Simulation summary

* SrHgTe2 in #166: GGA-PBEsol cell volume per atom 32.0 Å3/atom
* SnSi3O8 in P3m1: GGA-PBEsol cell volume per atom 19.9 Å3/atom
* corundum-type Ti2O3, (10-10) biaxial strain, ε = +1%: GFN1-xTB (tight binding) cell volume per atom 9.6 Å3/atom [experiment: unstrained Ti2O3 (R-3c): volume = 10.53 Å³/atom (diffraction)]
* In3AlN4 in Cm, +0.75% biaxial strain in the (001) plane: RPBE cell volume per atom 15.2 Å3/atom
* AlNbO4 in #115: SevenNet-0 (machine-learned potential) cell volume per atom 10.1 Å3/atom
* PtTe in #166, (0001) biaxial strain, ε = +1.5%: rev-vdW-DF2 cell volume per atom 23.4 Å3/atom [experiment: unstrained PtTe (R-3m): volume = 22.65 Å³/atom (diffraction)]
* ordered K0.5Rb0.5Au in #225: PBEsol+D3 cell volume per atom 28.2 Å3/atom
* LaH2F in P6/mmm, -3% uniaxial strain along [11-20]: WC cell volume per atom 16.8 Å3/atom